MgSiN$_2$ (#33), temperature: 300
functional: Boltzmann equation in PET-MAD, on a structure that the potential relaxed and DFT didn't
mean lattice thermal conductivity κ$_L$ at 300 K (BTE, machine learning potential): 48.56 W/m-K
κ$_{ph}$ at 300 K along the most thermally conductive direction, from the BTE using a machine learning potential (MLP): 49.73 W/m-K
phonon thermal conductivity κ$_{ph}$ in the direction where it is lowest, from the Boltzmann equation with an ML potential at 300 K: 46.42 W/m-K
ratio of κ$_L$ along the most conductive direction to that along the least conductive at 300 K (Boltzmann transport, ML interatomic potential): 1.07
isotropic average of κ$_l$ at 300 K in the absence of isotopic disorder (MLFF-based Boltzmann transport calculation): 50.60 W/m-K
average phonon linewidth-to-frequency ratio at 300 K from the Boltzmann transport equation with a machine-learned interatomic potential: 0.47 %

silver gallium sulfide (AgGaS$_2$) (#122), temperature: 300
functional: Boltzmann equation in PET-MAD, on a structure that the potential relaxed and DFT didn't
mean lattice thermal conductivity κ$_L$ at 300 K (BTE, machine learning potential): 0.91 W/m-K
κ$_{ph}$ at 300 K along the most thermally conductive direction, from the BTE using a machine learning potential (MLP): 0.96 W/m-K
phonon thermal conductivity κ$_{ph}$ in the direction where it is lowest, from the Boltzmann equation with an ML potential at 300 K: 0.82 W/m-K
ratio of κ$_L$ along the most conductive direction to that along the least conductive at 300 K (Boltzmann transport, ML interatomic potential): 1.17
isotropic average of κ$_l$ at 300 K in the absence of isotopic disorder (MLFF-based Boltzmann transport calculation): 0.92 W/m-K
average phonon linewidth-to-frequency ratio at 300 K from the Boltzmann transport equation with a machine-learned interatomic potential: 4.06 %
experiment: thermal conductivity = 0.015 W/(cm K) (chalcopyrite)

strontium lead nitride (Sr$_7$Pb$_3$N$_2$) (#65), temperature: 300
functional: Boltzmann equation in PET-MAD, on a structure that the potential relaxed and DFT didn't
remark: without scattering by electrons; metallic, and in good metals electrons carry most of the heat; the lattice part leaves out scattering by electrons, so may be too high
mean lattice thermal conductivity κ$_L$ at 300 K (BTE, machine learning potential): 1.47 W/m-K
κ$_{ph}$ at 300 K along the most thermally conductive direction, from the BTE using a machine learning potential (MLP): 1.85 W/m-K
phonon thermal conductivity κ$_{ph}$ in the direction where it is lowest, from the Boltzmann equation with an ML potential at 300 K: 0.84 W/m-K
ratio of κ$_L$ along the most conductive direction to that along the least conductive at 300 K (Boltzmann transport, ML interatomic potential): 2.20
isotropic average of κ$_l$ at 300 K in the absence of isotopic disorder (MLFF-based Boltzmann transport calculation): 1.48 W/m-K
lattice contribution to the a-axis thermal conductivity at 300 K (MLFF + BTE): 1.85 W/m-K

YScO3 (Pnma), temperature: 300
functional: Boltzmann equation in PET-MAD, on a structure that the potential relaxed and DFT didn't
mean lattice thermal conductivity κ$_L$ at 300 K (BTE, machine learning potential): 4.56 W/m-K
κ$_{ph}$ at 300 K along the most thermally conductive direction, from the BTE using a machine learning potential (MLP): 5.18 W/m-K
phonon thermal conductivity κ$_{ph}$ in the direction where it is lowest, from the Boltzmann equation with an ML potential at 300 K: 3.76 W/m-K
ratio of κ$_L$ along the most conductive direction to that along the least conductive at 300 K (Boltzmann transport, ML interatomic potential): 1.38
isotropic average of κ$_l$ at 300 K in the absence of isotopic disorder (MLFF-based Boltzmann transport calculation): 4.56 W/m-K
average phonon linewidth-to-frequency ratio at 300 K from the Boltzmann transport equation with a machine-learned interatomic potential: 2.72 %
experiment: YScO3 (cubic sesquioxide, Ia-3): thermal conductivity = 4.1 W/(m K) (single crystal, undoped)

zinc gallium telluride (ZnGa$_2$Te$_4$) (#82), temperature: 300
functional: Boltzmann equation in PET-MAD, on a structure that the potential relaxed and DFT didn't
mean lattice thermal conductivity κ$_L$ at 300 K (BTE, machine learning potential): 6.12 W/m-K
κ$_{ph}$ at 300 K along the most thermally conductive direction, from the BTE using a machine learning potential (MLP): 6.78 W/m-K
phonon thermal conductivity κ$_{ph}$ in the direction where it is lowest, from the Boltzmann equation with an ML potential at 300 K: 5.79 W/m-K
ratio of κ$_L$ along the most conductive direction to that along the least conductive at 300 K (Boltzmann transport, ML interatomic potential): 1.17
isotropic average of κ$_l$ at 300 K in the absence of isotopic disorder (MLFF-based Boltzmann transport calculation): 6.29 W/m-K
average phonon linewidth-to-frequency ratio at 300 K from the Boltzmann transport equation with a machine-learned interatomic potential: 0.79 %

chalcopyrite AgAlTe$_2$, temperature: 300
functional: Boltzmann equation in PET-MAD, on a structure that the potential relaxed and DFT didn't
mean lattice thermal conductivity κ$_L$ at 300 K (BTE, machine learning potential): 2.40 W/m-K
κ$_{ph}$ at 300 K along the most thermally conductive direction, from the BTE using a machine learning potential (MLP): 2.47 W/m-K
phonon thermal conductivity κ$_{ph}$ in the direction where it is lowest, from the Boltzmann equation with an ML potential at 300 K: 2.26 W/m-K
ratio of κ$_L$ along the most conductive direction to that along the least conductive at 300 K (Boltzmann transport, ML interatomic potential): 1.09
isotropic average of κ$_l$ at 300 K in the absence of isotopic disorder (MLFF-based Boltzmann transport calculation): 2.41 W/m-K
average phonon linewidth-to-frequency ratio at 300 K from the Boltzmann transport equation with a machine-learned interatomic potential: 1.80 %

Mn$_7$(PO$_4$)$_6$ (#2), temperature: 300
functional: Boltzmann equation in PET-OMat, on a structure that the potential relaxed and DFT didn't
remark: without scattering by spins
mean lattice thermal conductivity κ$_L$ at 300 K (BTE, machine learning potential): 1.09 W/m-K
κ$_{ph}$ at 300 K along the most thermally conductive direction, from the BTE using a machine learning potential (MLP): 1.60 W/m-K
phonon thermal conductivity κ$_{ph}$ in the direction where it is lowest, from the Boltzmann equation with an ML potential at 300 K: 0.66 W/m-K
ratio of κ$_L$ along the most conductive direction to that along the least conductive at 300 K (Boltzmann transport, ML interatomic potential): 2.43
isotropic average of κ$_l$ at 300 K in the absence of isotopic disorder (MLFF-based Boltzmann transport calculation): 1.09 W/m-K
lattice contribution to the a-axis thermal conductivity at 300 K (MLFF + BTE): 1.59 W/m-K

ZnGa2O4 (Fd-3m), temperature: 300
functional: Boltzmann equation in PET-OMat, on a structure that the potential relaxed and DFT didn't
mean lattice thermal conductivity κ$_L$ at 300 K (BTE, machine learning potential): 18.64 W/m-K
κ$_{ph}$ at 300 K along the most thermally conductive direction, from the BTE using a machine learning potential (MLP): 18.64 W/m-K
phonon thermal conductivity κ$_{ph}$ in the direction where it is lowest, from the Boltzmann equation with an ML potential at 300 K: 18.64 W/m-K
ratio of κ$_L$ along the most conductive direction to that along the least conductive at 300 K (Boltzmann transport, ML interatomic potential): 1.00
isotropic average of κ$_l$ at 300 K in the absence of isotopic disorder (MLFF-based Boltzmann transport calculation): 18.90 W/m-K
average phonon linewidth-to-frequency ratio at 300 K from the Boltzmann transport equation with a machine-learned interatomic potential: 1.70 %
experiment: thermal conductivity = 22.13 W/(m K) (spinel, single crystal, 298 K)

SrSiO$_3$ (#15), temperature: 300
functional: Boltzmann equation in PET-MAD, on a structure that the potential relaxed and DFT didn't
mean lattice thermal conductivity κ$_L$ at 300 K (BTE, machine learning potential): 2.53 W/m-K
κ$_{ph}$ at 300 K along the most thermally conductive direction, from the BTE using a machine learning potential (MLP): 2.79 W/m-K
phonon thermal conductivity κ$_{ph}$ in the direction where it is lowest, from the Boltzmann equation with an ML potential at 300 K: 2.39 W/m-K
ratio of κ$_L$ along the most conductive direction to that along the least conductive at 300 K (Boltzmann transport, ML interatomic potential): 1.17
isotropic average of κ$_l$ at 300 K in the absence of isotopic disorder (MLFF-based Boltzmann transport calculation): 2.54 W/m-K
average phonon linewidth-to-frequency ratio at 300 K from the Boltzmann transport equation with a machine-learned interatomic potential: 2.25 %

Ni$_2$GeO$_4$ (#227), temperature: 300
functional: Boltzmann equation in PET-OMat, on a structure that the potential relaxed and DFT didn't
remark: without scattering by spins
mean lattice thermal conductivity κ$_L$ at 300 K (BTE, machine learning potential): 28.94 W/m-K
κ$_{ph}$ at 300 K along the most thermally conductive direction, from the BTE using a machine learning potential (MLP): 28.94 W/m-K
phonon thermal conductivity κ$_{ph}$ in the direction where it is lowest, from the Boltzmann equation with an ML potential at 300 K: 28.94 W/m-K
ratio of κ$_L$ along the most conductive direction to that along the least conductive at 300 K (Boltzmann transport, ML interatomic potential): 1.00
isotropic average of κ$_l$ at 300 K in the absence of isotopic disorder (MLFF-based Boltzmann transport calculation): 29.85 W/m-K
lattice contribution to the a-axis thermal conductivity at 300 K (MLFF + BTE): 28.94 W/m-K

Ca$_2$CoTeO$_6$ (#14), temperature: 300
functional: Boltzmann equation in PET-OMat, on a structure that the potential relaxed and DFT didn't
remark: without scattering by spins
mean lattice thermal conductivity κ$_L$ at 300 K (BTE, machine learning potential): 3.68 W/m-K
κ$_{ph}$ at 300 K along the most thermally conductive direction, from the BTE using a machine learning potential (MLP): 3.96 W/m-K
phonon thermal conductivity κ$_{ph}$ in the direction where it is lowest, from the Boltzmann equation with an ML potential at 300 K: 3.43 W/m-K
ratio of κ$_L$ along the most conductive direction to that along the least conductive at 300 K (Boltzmann transport, ML interatomic potential): 1.16
isotropic average of κ$_l$ at 300 K in the absence of isotopic disorder (MLFF-based Boltzmann transport calculation): 3.70 W/m-K
lattice contribution to the a-axis thermal conductivity at 300 K (MLFF + BTE): 3.90 W/m-K

lanthanum indium nitride (LaIn$_3$N$_4$) (#8), temperature: 300
functional: Boltzmann equation in PET-MAD, on a structure that the potential relaxed and DFT didn't
mean lattice thermal conductivity κ$_L$ at 300 K (BTE, machine learning potential): 19.15 W/m-K
κ$_{ph}$ at 300 K along the most thermally conductive direction, from the BTE using a machine learning potential (MLP): 23.52 W/m-K
phonon thermal conductivity κ$_{ph}$ in the direction where it is lowest, from the Boltzmann equation with an ML potential at 300 K: 15.29 W/m-K
ratio of κ$_L$ along the most conductive direction to that along the least conductive at 300 K (Boltzmann transport, ML interatomic potential): 1.54
isotropic average of κ$_l$ at 300 K in the absence of isotopic disorder (MLFF-based Boltzmann transport calculation): 19.19 W/m-K
average phonon linewidth-to-frequency ratio at 300 K from the Boltzmann transport equation with a machine-learned interatomic potential: 0.60 %

MgAlCrO$_4$ spinel (#74), temperature: 300
functional: Boltzmann equation in PET-OMat, on a structure that the potential relaxed and DFT didn't
remark: without scattering by spins
mean lattice thermal conductivity κ$_L$ at 300 K (BTE, machine learning potential): 35.13 W/m-K
κ$_{ph}$ at 300 K along the most thermally conductive direction, from the BTE using a machine learning potential (MLP): 37.95 W/m-K
phonon thermal conductivity κ$_{ph}$ in the direction where it is lowest, from the Boltzmann equation with an ML potential at 300 K: 30.36 W/m-K
ratio of κ$_L$ along the most conductive direction to that along the least conductive at 300 K (Boltzmann transport, ML interatomic potential): 1.25
isotropic average of κ$_l$ at 300 K in the absence of isotopic disorder (MLFF-based Boltzmann transport calculation): 35.66 W/m-K
lattice contribution to the a-axis thermal conductivity at 300 K (MLFF + BTE): 30.36 W/m-K

magnesium selenide (MgSe) (#186), temperature: 300
functional: Boltzmann equation in PET-MAD, on a structure that the potential relaxed and DFT didn't
mean lattice thermal conductivity κ$_L$ at 300 K (BTE, machine learning potential): 22.50 W/m-K
κ$_{ph}$ at 300 K along the most thermally conductive direction, from the BTE using a machine learning potential (MLP): 23.95 W/m-K
phonon thermal conductivity κ$_{ph}$ in the direction where it is lowest, from the Boltzmann equation with an ML potential at 300 K: 21.78 W/m-K
ratio of κ$_L$ along the most conductive direction to that along the least conductive at 300 K (Boltzmann transport, ML interatomic potential): 1.10
isotropic average of κ$_l$ at 300 K in the absence of isotopic disorder (MLFF-based Boltzmann transport calculation): 24.63 W/m-K
average phonon linewidth-to-frequency ratio at 300 K from the Boltzmann transport equation with a machine-learned interatomic potential: 0.74 %

BaZn2Sb2 (Pnma), temperature: 300
functional: Boltzmann equation in PET-MAD, on a structure that the potential relaxed and DFT didn't
mean lattice thermal conductivity κ$_L$ at 300 K (BTE, machine learning potential): 1.11 W/m-K
κ$_{ph}$ at 300 K along the most thermally conductive direction, from the BTE using a machine learning potential (MLP): 1.59 W/m-K
phonon thermal conductivity κ$_{ph}$ in the direction where it is lowest, from the Boltzmann equation with an ML potential at 300 K: 0.85 W/m-K
ratio of κ$_L$ along the most conductive direction to that along the least conductive at 300 K (Boltzmann transport, ML interatomic potential): 1.88
isotropic average of κ$_l$ at 300 K in the absence of isotopic disorder (MLFF-based Boltzmann transport calculation): 1.12 W/m-K
average phonon linewidth-to-frequency ratio at 300 K from the Boltzmann transport equation with a machine-learned interatomic potential: 2.49 %
experiment: thermal conductivity = 1.6 W/(m K) (295 K, less the electrons' part, room-temperature lattice thermal conductivity)

sodium gadolinium selenide (NaGd$_2$Se$_3$) (#71), temperature: 300
functional: Boltzmann equation in PET-OMat, on a structure that the potential relaxed and DFT didn't
remark: without scattering by electrons or spins; metallic, and in good metals electrons carry most of the heat; the lattice part leaves out scattering by electrons, so may be too high
mean lattice thermal conductivity κ$_L$ at 300 K (BTE, machine learning potential): 6.68 W/m-K
κ$_{ph}$ at 300 K along the most thermally conductive direction, from the BTE using a machine learning potential (MLP): 8.07 W/m-K
phonon thermal conductivity κ$_{ph}$ in the direction where it is lowest, from the Boltzmann equation with an ML potential at 300 K: 4.47 W/m-K
ratio of κ$_L$ along the most conductive direction to that along the least conductive at 300 K (Boltzmann transport, ML interatomic potential): 1.81
isotropic average of κ$_l$ at 300 K in the absence of isotopic disorder (MLFF-based Boltzmann transport calculation): 6.79 W/m-K
lattice contribution to the a-axis thermal conductivity at 300 K (MLFF + BTE): 7.52 W/m-K

magnesium cadmium selenide (Mg$_2$CdSe$_3$) (#9), temperature: 300
functional: Boltzmann equation in PET-MAD, on a structure that the potential relaxed and DFT didn't
mean lattice thermal conductivity κ$_L$ at 300 K (BTE, machine learning potential): 5.92 W/m-K
κ$_{ph}$ at 300 K along the most thermally conductive direction, from the BTE using a machine learning potential (MLP): 6.60 W/m-K
phonon thermal conductivity κ$_{ph}$ in the direction where it is lowest, from the Boltzmann equation with an ML potential at 300 K: 4.97 W/m-K
ratio of κ$_L$ along the most conductive direction to that along the least conductive at 300 K (Boltzmann transport, ML interatomic potential): 1.33
isotropic average of κ$_l$ at 300 K in the absence of isotopic disorder (MLFF-based Boltzmann transport calculation): 6.16 W/m-K
average phonon linewidth-to-frequency ratio at 300 K from the Boltzmann transport equation with a machine-learned interatomic potential: 0.90 %

LuYO2S (P3m1), temperature: 300
functional: Boltzmann equation in PET-MAD, on a structure that the potential relaxed and DFT didn't
mean lattice thermal conductivity κ$_L$ at 300 K (BTE, machine learning potential): 12.26 W/m-K
κ$_{ph}$ at 300 K along the most thermally conductive direction, from the BTE using a machine learning potential (MLP): 13.79 W/m-K
phonon thermal conductivity κ$_{ph}$ in the direction where it is lowest, from the Boltzmann equation with an ML potential at 300 K: 9.19 W/m-K
ratio of κ$_L$ along the most conductive direction to that along the least conductive at 300 K (Boltzmann transport, ML interatomic potential): 1.50
isotropic average of κ$_l$ at 300 K in the absence of isotopic disorder (MLFF-based Boltzmann transport calculation): 12.29 W/m-K
average phonon linewidth-to-frequency ratio at 300 K from the Boltzmann transport equation with a machine-learned interatomic potential: 1.16 %

lead manganese oxide (PbMn$_2$O$_6$) (#162), temperature: 300
functional: Boltzmann equation in PET-OMat, on a structure that the potential relaxed and DFT didn't
remark: without scattering by spins
mean lattice thermal conductivity κ$_L$ at 300 K (BTE, machine learning potential): 13.05 W/m-K
κ$_{ph}$ at 300 K along the most thermally conductive direction, from the BTE using a machine learning potential (MLP): 13.46 W/m-K
phonon thermal conductivity κ$_{ph}$ in the direction where it is lowest, from the Boltzmann equation with an ML potential at 300 K: 12.21 W/m-K
ratio of κ$_L$ along the most conductive direction to that along the least conductive at 300 K (Boltzmann transport, ML interatomic potential): 1.10
isotropic average of κ$_l$ at 300 K in the absence of isotopic disorder (MLFF-based Boltzmann transport calculation): 13.09 W/m-K
lattice contribution to the a-axis thermal conductivity at 300 K (MLFF + BTE): 13.46 W/m-K

In2VO5 (Pna21), temperature: 300, grain: 50
functional: Boltzmann equation in PET-OMat, on a structure that the potential relaxed and DFT didn't
remark: without scattering by spins
mean lattice thermal conductivity κ$_L$ at 300 K (BTE, machine learning potential): 4.26 W/m-K
κ$_{ph}$ at 300 K along the most thermally conductive direction, from the BTE using a machine learning potential (MLP): 4.95 W/m-K
phonon thermal conductivity κ$_{ph}$ in the direction where it is lowest, from the Boltzmann equation with an ML potential at 300 K: 3.70 W/m-K
ratio of κ$_L$ along the most conductive direction to that along the least conductive at 300 K (Boltzmann transport, ML interatomic potential): 1.34
isotropic average of κ$_l$ at 300 K in the absence of isotopic disorder (MLFF-based Boltzmann transport calculation): 4.27 W/m-K
lattice contribution to the a-axis thermal conductivity at 300 K (MLFF + BTE): 3.70 W/m-K

copper indium selenide (CuInSe$_2$) (#115), temperature: 300
functional: Boltzmann equation in PET-MAD, on a structure that the potential relaxed and DFT didn't
mean lattice thermal conductivity κ$_L$ at 300 K (BTE, machine learning potential): 7.08 W/m-K
κ$_{ph}$ at 300 K along the most thermally conductive direction, from the BTE using a machine learning potential (MLP): 7.50 W/m-K
phonon thermal conductivity κ$_{ph}$ in the direction where it is lowest, from the Boltzmann equation with an ML potential at 300 K: 6.24 W/m-K
ratio of κ$_L$ along the most conductive direction to that along the least conductive at 300 K (Boltzmann transport, ML interatomic potential): 1.20
isotropic average of κ$_l$ at 300 K in the absence of isotopic disorder (MLFF-based Boltzmann transport calculation): 7.13 W/m-K
average phonon linewidth-to-frequency ratio at 300 K from the Boltzmann transport equation with a machine-learned interatomic potential: 4.60 %
experiment: CuInSe2 (I-42d): thermal conductivity = 3.7 W/(m K) (298 K)

zinc tantalum nitride (Zn$_2$TaN$_3$) (#36), temperature: 300
functional: Boltzmann equation in PET-MAD, on a structure that the potential relaxed and DFT didn't
mean lattice thermal conductivity κ$_L$ at 300 K (BTE, machine learning potential): 28.82 W/m-K
κ$_{ph}$ at 300 K along the most thermally conductive direction, from the BTE using a machine learning potential (MLP): 31.25 W/m-K
phonon thermal conductivity κ$_{ph}$ in the direction where it is lowest, from the Boltzmann equation with an ML potential at 300 K: 25.98 W/m-K
ratio of κ$_L$ along the most conductive direction to that along the least conductive at 300 K (Boltzmann transport, ML interatomic potential): 1.20
isotropic average of κ$_l$ at 300 K in the absence of isotopic disorder (MLFF-based Boltzmann transport calculation): 30.41 W/m-K
average phonon linewidth-to-frequency ratio at 300 K from the Boltzmann transport equation with a machine-learned interatomic potential: 0.72 %

silver zinc indium telluride (AgZnInTe$_3$) (#122), temperature: 300
functional: Boltzmann equation in PET-MAD, on a structure that the potential relaxed and DFT didn't
mean lattice thermal conductivity κ$_L$ at 300 K (BTE, machine learning potential): 2.04 W/m-K
isotropic average of κ$_l$ at 300 K in the absence of isotopic disorder (MLFF-based Boltzmann transport calculation): 2.06 W/m-K
average phonon linewidth-to-frequency ratio at 300 K from the Boltzmann transport equation with a machine-learned interatomic potential: 2.52 %
fractional contribution of the wave-like channel to κ$_{ph}$ at T = 300 K from the BTE using a machine-learning potential (MLP): 6.98 %
four-phonon scattering rate normalized to the total rate for heat-carrying phonons at 300 K (BTE with MLP force constants): 19.6 %
Λ at κ$_{cum}$/κ$_L$ = 0.5 (MLP-based phonon BTE, 300 K): 85.0 nm

SrNi4O8 (R-3m), temperature: 300, grain: 50
functional: Boltzmann equation in PET-OMat, on a structure that the potential relaxed and DFT didn't
remark: without scattering by spins
mean lattice thermal conductivity κ$_L$ at 300 K (BTE, machine learning potential): 6.15 W/m-K
κ$_{ph}$ at 300 K along the most thermally conductive direction, from the BTE using a machine learning potential (MLP): 7.32 W/m-K
phonon thermal conductivity κ$_{ph}$ in the direction where it is lowest, from the Boltzmann equation with an ML potential at 300 K: 3.83 W/m-K
ratio of κ$_L$ along the most conductive direction to that along the least conductive at 300 K (Boltzmann transport, ML interatomic potential): 1.91
isotropic average of κ$_l$ at 300 K in the absence of isotopic disorder (MLFF-based Boltzmann transport calculation): 6.25 W/m-K
lattice contribution to the a-axis thermal conductivity at 300 K (MLFF + BTE): 7.32 W/m-K